Task: estimate the r2SCAN meta-GGA result for La<sub>2</sub>Au<sub>4</sub>Ga<sub>3</sub>Sb (P-4m2).
Answer: mean density of states in a window of roughly ±0.4 eV centred on E<sub>F</sub> 0.456 states/eV per atom

Q: What does DFT-LDA give for the (010) surface of CaYCuTe3 (P21/m) (8.4 Å film) (remark: doubtful: it includes the strain energy of another functional's geometry)?
A: The specific surface energy is 0.70 J m-2.

Q: What does DFT-LDA give for sulfur-site bromine (site 3 of 5) in ordered Mg<sub>0.125</sub>Zn<sub>0.875</sub>S<sub>0.625</sub>Se<sub>0.375</sub> (Cm) (on 1 of 10 sublattice sites) (remark: doubtful: it includes the strain energy of another functional's geometry)?
A: The ΔE<sub>sub</sub> is 1.72 eV.

Q: What does vdW-DF3-opt2 give for gold-site indium (site 1 of 3) in La<sub>2</sub>Au<sub>4</sub>Ga<sub>3</sub>Si (C222) (on 1 of 12 sublattice sites)?
A: The mean density of states in a window of roughly ±0.4 eV centred on E<sub>F</sub> is 0.469 states/eV per atom.

Q: What does DFT (PBEsol) give for cadmium-site nickel in stannite-type Cu<sub>2</sub>CdGeTe<sub>4</sub> (on 1 of 4 sublattice sites)?
A: The ΔE<sub>sub</sub> is 0.78 eV.

Task: estimate the DFT (PBEsol) result for the (110) surface of Sc2HfIn3 (P4/mmm) (4.5 Å film).
Answer: specific surface energy 1.23 J m-2

Q: What does BEEF-vdW give for the (110) surface of FeRhAl2 (P4/mmm) (8.2 Å film)?
A: The electron work function is 4.75 eV.

Task: estimate the r2SCAN meta-GGA result for Y<sub>3</sub>PS<sub>2</sub> (C2/m).
Answer: E<sub>form</sub> -2.21 eV atom⁻¹

Q: What does mBEEF give for the (11-20) surface of SrCoNi2 (R-3m) (4.0 Å film)?
A: The calculated bandgap energy is 0.00 eV.

Task: estimate the DFT (PBEsol) result for fcc Fe (Fm-3m).
Answer: mean density of states in a window of roughly ±0.4 eV centred on E<sub>F</sub> 1.623 states/eV per atom and largest on-site spin moment 0.000 μB
When it is measured, the ordered moment is 0.7 μB (γ, for Fe, neutron diffraction).

Task: estimate the DFT (PBEsol) result for the (110) surface of Nb2MoCo (P4/mmm) (8.9 Å film).
Answer: mean density of states in a window of roughly ±0.2 eV centred on E<sub>F</sub> 0.842 states/eV per atom, spin polarization near the Fermi level 0.78 % and largest on-site spin moment 0.878 μB

Q: What does MS0 give for bromine-site iodine (site 2 of 2) in Tl<sub>2</sub>InBiBr<sub>6</sub> (R3) (on 1 of 18 sublattice sites) (remark: doubtful: it includes the strain energy of another functional's geometry)?
A: The ΔE<sub>sub</sub> is 0.40 eV.

Q: What does WC give for wurtzite CdSe (10-10) (P6<sub>3</sub>mc) (14.9 Å thick film)?
A: The ionization potential is 5.69 eV.
Experiment gives CdSe (P63mc) an ionisation energy of 6.62 eV (photoemission).

Task: estimate the mBEEF result for ordered Si<sub>0.5</sub>Sn<sub>0.5</sub> (100) (Pnnm) (12.0-Å-thick slab passivated with hydrogen) (remark: doubtful: it includes the strain energy of another functional's geometry).
Answer: surface energy referenced to the bulk and molecular H<sub>2</sub> 0.503 J m-2

Q: What does HSEsol give for the (001) surface of orthorhombic CaTiO3 (Pnma) (5.3 Å film)?
A: The ionization potential is 7.05 eV.

Q: What does SevenNet-0 (machine-learned potential) give for In<sub>2</sub>MnNiO<sub>6</sub> (010) (P2<sub>1</sub>/c) (8.0 Å thick film)?
A: The specific surface energy is 1.08 J m-2.

Q: What does r2SCAN meta-GGA give for BaRhPt<sub>2</sub>Ga<sub>4</sub> (10-10) (R-3m) (4.9 Å thick film)?
A: The specific surface energy is 1.10 J m-2.

Task: estimate the PET-MAD-S 1.6 (machine-learned potential) result for InGa4P4As (Cm).
Answer: V/N 21.7 A^3/atom

Task: estimate the HSE06 hybrid DFT result for the (010) surface of Y3GeTe2 (C2/m) (12.7 Å film).
Answer: calculated bandgap energy 0.00 eV

Q: What does N12 give for AgCrTiS<sub>4</sub> (I2<sub>1</sub>2<sub>1</sub>2<sub>1</sub>)?
A: The largest on-site spin moment is 2.695 μB.

Task: estimate the DFT (PBEsol) result for ordered BeHg<sub>0.5</sub>Zn<sub>0.5</sub>S<sub>2</sub> (010) (Cm) (7.3 Å thick film).
Answer: ionization potential 6.14 eV

Q: What does DFT (PBEsol) give for lithium-site magnesium in LiNb<sub>3</sub>O<sub>8</sub> (Cm) (on 1 of 4 sublattice sites) (remark: doubtful: the moment doesn't fit the electron count, so bands are partly filled on this k-mesh)?
A: The calculated maximum gap around the Fermi energy is 2.413 eV and the calculated occupied-unoccupied gap is 0.000 eV.
In experiments on undoped LiNb3O8 (P21/c), the band gap is 3.89 eV (powder, optical absorption edge).

Q: What does vdW-DF-cx give for a neutral indium interstitial in In<sub>4</sub>Ga<sub>2</sub>AlP<sub>7</sub> (Cm) (42-atom cell, chemical potentials of the pure elements) (remark: doubtful: it includes the strain energy of another functional's geometry)?
A: The formation energy is 4.02 eV.

Q: What does SCAN+rVV10 give for BaCuAg<sub>2</sub>In (I4mm) (remark: doubtful: it includes the strain energy of another functional's geometry)?
A: The formation energy referenced to the I4mm phases of BaAg<sub>3</sub>In and BaCu<sub>3</sub>In is 11.97 meV/atom.